Within LAK, Zn<sub>3</sub>Se<sub>2</sub>Te (space group No. 119) is found to have a volume of 25.9 Å³/atom.
tetragonal U<sub>3</sub>Si was studied in r2SCAN, where its volume equals 18.9 Å³/atom. Experiment gives U3Si (I4/mcm) a volume of 19.77 Å³/atom (diffraction).
UNiSb<sub>2</sub> (space group No. 129) was studied in MS0 (remark: not the ground state), where its volume equals 20.8 Å³/atom.
Within HSE06, ZnTe (space group R3m) is found to have a volume of 29.0 Å³/atom. Experimentally, ZnTe (F-43m) has a volume of 28.22 Å³/atom (diffraction).
AgSn (space group P63/mmc) was studied in revTPSS, where its volume equals 22.4 Å³/atom.
In3Al2P3As2 (space group R3m) (-3.6% biaxial strain in the (0001) plane) was studied in PET-OMat-S+D3(BJ) (machine-learned potential), where its volume equals 23.2 Å³/atom.
MgBe3Po4 (space group P-43m) was studied in PBEsol, where its volume equals 27.5 Å³/atom.
Within PET-OMat-S (machine-learned potential), Hf<sub>2</sub>Ir<sub>2</sub>Co<sub>2</sub>InGa (space group No. 115) (ε<sub>biax</sub> = +1% in the (001) plane) is found to have a volume of 16.2 Å³/atom.